crystal; symmetry; case; experiment; theory; remark; result
hexagonal magnesium diboride; -; -; resistivity = 16 μΩ cm (single crystal, 270 K, approximate), resistivity = 9.6 μΩ cm (polycrystal, 300 K), electron–phonon coupling constant = 0.9 (by McMillan's formula, from measured Tc and average phonon energy, mu* = 0.1 assumed); GGA-PBEsol; doubtful; "e-ph resistivity at room temperature (I ∥ ab) 5.979 μΩ·cm; ρc (phonon-limited, 300 K) 5.449 μΩ·cm; electron-phonon coupling strength λ 0.599"
TiAl; P-3m1; 4 + 4 superlattice; TiAl (phase not stated): resistivity = 48.5 μΩ cm (fused sample); GGA-PBEsol; -; "e-ph resistivity at room temperature (I ∥ ab) 34.74 μΩ·cm; ρc (phonon-limited, 300 K) 193.2 μΩ·cm; electron-phonon coupling strength λ 0.904; conduction-electron mean free path at room temperature 3.456 nm"
rock-salt TaC; Fm-3m; +1.6% biaxial strain in the (001) plane; unstrained TaC (fcc, Fm-3m): resistivity = 30 μΩ cm (pyrolytic deposit); GGA-PBEsol; doubtful; e-ph resistivity at room temperature (I ∥ ab) 20.06 μΩ·cm
Ta2MoN3; P-6m2, hexagonal; -; -; GGA-PBEsol; doubtful; "e-ph resistivity at room temperature (I ∥ ab) 68.79 μΩ·cm; ρc (phonon-limited, 300 K) 91.43 μΩ·cm; electron-phonon coupling strength λ 2.022; conduction-electron mean free path at room temperature 3.158 nm"
NaAlSi; P4/nmm, tetragonal; -; resistivity = 900 μΩ cm (anti-PbFCl type, tetragonal, single crystal, in the basal plane, 300 K, four-terminal resistivity), resistivity = 19700 μΩ cm (tetragonal anti-PbFCl type, along c, 300 K, electrical transport); GGA-PBEsol; doubtful; "e-ph resistivity at room temperature (I ∥ ab) 63.68 μΩ·cm; ρc (phonon-limited, 300 K) 1964 μΩ·cm; electron-phonon coupling strength λ 0.312; conduction-electron mean free path at room temperature 7.171 nm"
Pd; Fm-3m; +2.25% biaxial strain in the (001) plane, other dimensions held; unstrained Pd (Fm-3m): resistivity = 11 μΩ cm (293 K), resistivity = 10.8 μΩ cm (293 K); r²SCAN; -; "e-ph resistivity at room temperature (I ∥ ab) 11.91 μΩ·cm; ρc (phonon-limited, 300 K) 12.22 μΩ·cm; electron-phonon coupling strength λ 0.449; conduction-electron mean free path at room temperature 6.664 nm"
TiTaW2; P4mm, tetragonal; -; -; r²SCAN; -; "e-ph resistivity at room temperature (I ∥ ab) 18.47 μΩ·cm; ρc (phonon-limited, 300 K) 29.48 μΩ·cm; electron-phonon coupling strength λ 0.822; conduction-electron mean free path at room temperature 3.522 nm"
Au; Fm-3m; -1% biaxial strain in the (001) plane; "unstrained Au (Fm-3m): electron–phonon coupling constant = 0.13 (femtosecond pump-probe reflectivity); unstrained Au (fcc, Fm-3m): resistivity = 2.2 μΩ cm (300 K), resistivity = 2.3 μΩ cm (293 K)"; GGA-PBEsol; -; "e-ph resistivity at room temperature (I ∥ ab) 2.357 μΩ·cm; ρc (phonon-limited, 300 K) 2.407 μΩ·cm; electron-phonon coupling strength λ 0.164; conduction-electron mean free path at room temperature 36.60 nm"
AgAl4; I4/m, tetragonal; -; -; GGA-PBEsol; -; "e-ph resistivity at room temperature (I ∥ ab) 6.824 μΩ·cm; ρc (phonon-limited, 300 K) 5.664 μΩ·cm; electron-phonon coupling strength λ 0.516; conduction-electron mean free path at room temperature 12.28 nm"
TaMo; P4/nmm, tetragonal; on the lattice of WMo; -; r²SCAN; -; "e-ph resistivity at room temperature (I ∥ ab) 4.374 μΩ·cm; ρc (phonon-limited, 300 K) 4.938 μΩ·cm; electron-phonon coupling strength λ 0.272; conduction-electron mean free path at room temperature 16.32 nm"
CaPt5; P6/mmm, hexagonal; -; -; GGA-PBEsol; -; "e-ph resistivity at room temperature (I ∥ ab) 19.43 μΩ·cm; electron-phonon coupling strength λ 0.339; conduction-electron mean free path at room temperature 7.909 nm"
RuAl2; P4/mmm, tetragonal; -; -; r²SCAN; -; "e-ph resistivity at room temperature (I ∥ ab) 6.658 μΩ·cm; ρc (phonon-limited, 300 K) 12.99 μΩ·cm; electron-phonon coupling strength λ 0.313; conduction-electron mean free path at room temperature 14.06 nm"
delafossite PtCoO2; -; +4.5% biaxial strain in the (0001) plane, other dimensions held; unstrained PtCoO2 (delafossite 3R, R-3m): resistivity = 1.8 μΩ cm (single crystal, in the basal plane, 295 K, electrical transport); GGA-PBEsol; doubtful; "e-ph resistivity at room temperature (I ∥ ab) 3.889 μΩ·cm; ρc (phonon-limited, 300 K) 6440 μΩ·cm; electron-phonon coupling strength λ 0.084; conduction-electron mean free path at room temperature 37.00 nm"
HfNbN; P3m1, trigonal; -; -; r²SCAN; -; "e-ph resistivity at room temperature (I ∥ ab) 39.93 μΩ·cm; ρc (phonon-limited, 300 K) 25.38 μΩ·cm; electron-phonon coupling strength λ 0.241; conduction-electron mean free path at room temperature 10.03 nm"
Li3In2; R-3m; -; -; r²SCAN; -; "e-ph resistivity at room temperature (I ∥ ab) 10.56 μΩ·cm; ρc (phonon-limited, 300 K) 16.22 μΩ·cm; electron-phonon coupling strength λ 0.327; conduction-electron mean free path at room temperature 14.75 nm"
NaAlGe; P4/nmm, tetragonal; -; resistivity = 300 μΩ cm (anti-PbFCl type, tetragonal, single crystal, in the basal plane, 300 K, four-terminal resistivity); GGA-PBEsol; doubtful; "e-ph resistivity at room temperature (I ∥ ab) 82.75 μΩ·cm; ρc (phonon-limited, 300 K) 2058 μΩ·cm; electron-phonon coupling strength λ 0.349; conduction-electron mean free path at room temperature 6.248 nm"
B1 titanium monocarbide; -; -0.5% uniaxial strain along [111]; "unstrained TiC (Fm-3m): resistivity = 70 μΩ cm (ceramic, 293 K); unstrained TiC (cubic, Fm-3m): resistivity = 52.5 μΩ cm"; GGA-PBEsol; -; "e-ph resistivity at room temperature (I ∥ ab) 12.49 μΩ·cm; ρc (phonon-limited, 300 K) 11.81 μΩ·cm; electron-phonon coupling strength λ 0.195; conduction-electron mean free path at room temperature 22.45 nm"
dizirconium silicide (Zr2Si); I4/mcm, tetragonal; -; resistivity = 49.4 μΩ cm (tetragonal); GGA-PBEsol; -; "e-ph resistivity at room temperature (I ∥ ab) 29.43 μΩ·cm; ρc (phonon-limited, 300 K) 11.76 μΩ·cm; electron-phonon coupling strength λ 0.210; conduction-electron mean free path at room temperature 9.568 nm"
RhRu5; P-6m2; -; -; GGA-PBEsol; -; "e-ph resistivity at room temperature (I ∥ ab) 7.684 μΩ·cm; ρc (phonon-limited, 300 K) 8.631 μΩ·cm; electron-phonon coupling strength λ 0.436; conduction-electron mean free path at room temperature 7.312 nm"
Ti2CN; P4/nmm, tetragonal; 2 + 2 superlattice; -; r²SCAN; -; "e-ph resistivity at room temperature (I ∥ ab) 13.53 μΩ·cm; ρc (phonon-limited, 300 K) 29.83 μΩ·cm; electron-phonon coupling strength λ 0.401; conduction-electron mean free path at room temperature 8.270 nm"
omega-phase titanium; -; -; "Ti (P63/mmc): resistivity = 45.35 μΩ cm (single crystal, in the basal plane, 273 K); Ti (hcp, P63/mmc): electron–phonon coupling constant = 0.38; Ti (hexagonal, P63/mmc): resistivity = 48 μΩ cm (single crystal, along c, 298 K)"; GGA-PBEsol; -; "e-ph resistivity at room temperature (I ∥ ab) 50.85 μΩ·cm; ρc (phonon-limited, 300 K) 50.20 μΩ·cm; electron-phonon coupling strength λ 0.472; conduction-electron mean free path at room temperature 3.213 nm"
SrIn2; P63/mmc; -; -; r²SCAN; doubtful; "e-ph resistivity at room temperature (I ∥ ab) 31.59 μΩ·cm; ρc (phonon-limited, 300 K) 79.26 μΩ·cm; electron-phonon coupling strength λ 0.080; conduction-electron mean free path at room temperature 33.42 nm"
L12 MgAg3; -; -1.6% biaxial strain in the (001) plane; -; GGA-PBEsol; -; "e-ph resistivity at room temperature (I ∥ ab) 3.029 μΩ·cm; ρc (phonon-limited, 300 K) 2.874 μΩ·cm; electron-phonon coupling strength λ 0.179; conduction-electron mean free path at room temperature 29.40 nm"
AlB2-type YB2; P6/mmm; -; resistivity = 39 μΩ cm (AlB2 type, single crystal, in the basal plane), resistivity = 39 μΩ cm (298 K); r²SCAN; -; "e-ph resistivity at room temperature (I ∥ ab) 14.20 μΩ·cm; ρc (phonon-limited, 300 K) 15.68 μΩ·cm; electron-phonon coupling strength λ 0.414; conduction-electron mean free path at room temperature 9.712 nm"
shandite-type Ni3Sn2S2; -; at 2.5 GPa; Ni3Sn2S2 (R-3m) at ambient pressure: resistivity = 40 μΩ cm (polycrystal, 98% dense, 300 K, Linseis LSR3-800); GGA-PBEsol; -; "e-ph resistivity at room temperature (I ∥ ab) 29.95 μΩ·cm; ρc (phonon-limited, 300 K) 67.67 μΩ·cm; electron-phonon coupling strength λ 0.371; conduction-electron mean free path at room temperature 6.231 nm"
Nb2TaCN2; P3m1, trigonal; -; -; r²SCAN; -; "e-ph resistivity at room temperature (I ∥ ab) 16.39 μΩ·cm; ρc (phonon-limited, 300 K) 95.81 μΩ·cm; electron-phonon coupling strength λ 0.308; conduction-electron mean free path at room temperature 6.980 nm"
beryllium (Be); P63/mmc, hexagonal; at 2.5 GPa; Be (P63/mmc) at ambient pressure: resistivity = 3.21 μΩ cm (in the basal plane, 293 K, critical evaluation of published data); GGA-PBEsol; doubtful; e-ph resistivity at room temperature (I ∥ ab) 2.953 μΩ·cm
HfTaCN; P3m1; on the lattice of HfZrCN; -; GGA-PBEsol; -; "e-ph resistivity at room temperature (I ∥ ab) 48.58 μΩ·cm; ρc (phonon-limited, 300 K) 21.03 μΩ·cm; electron-phonon coupling strength λ 0.412; conduction-electron mean free path at room temperature 8.211 nm"
HfRh3; Pm-3m, cubic; -2.4% biaxial strain in the (001) plane; -; GGA-PBEsol; -; "e-ph resistivity at room temperature (I ∥ ab) 10.27 μΩ·cm; ρc (phonon-limited, 300 K) 11.28 μΩ·cm; electron-phonon coupling strength λ 0.367; conduction-electron mean free path at room temperature 8.117 nm"
AlCu3; P-6m2; on the lattice of NiCu3; -; GGA-PBEsol; -; "e-ph resistivity at room temperature (I ∥ ab) 2.758 μΩ·cm; ρc (phonon-limited, 300 K) 2.160 μΩ·cm; conduction-electron mean free path at room temperature 37.19 nm"
face-centered cubic elemental silver; -; +0.75% biaxial strain in the (001) plane; unstrained Ag (Fm-3m): resistivity = 1.6 μΩ cm (300 K), resistivity = 1.6 μΩ cm (bulk), electron–phonon coupling constant = 0.13 (recommended thermodynamic lambda); GGA-PBEsol; -; "e-ph resistivity at room temperature (I ∥ ab) 1.662 μΩ·cm; ρc (phonon-limited, 300 K) 1.661 μΩ·cm; electron-phonon coupling strength λ 0.123; conduction-electron mean free path at room temperature 52.02 nm"
LaRuSi; P4/nmm; -; -; GGA-PBEsol; -; "e-ph resistivity at room temperature (I ∥ ab) 50.14 μΩ·cm; ρc (phonon-limited, 300 K) 35.56 μΩ·cm; electron-phonon coupling strength λ 0.441; conduction-electron mean free path at room temperature 3.671 nm"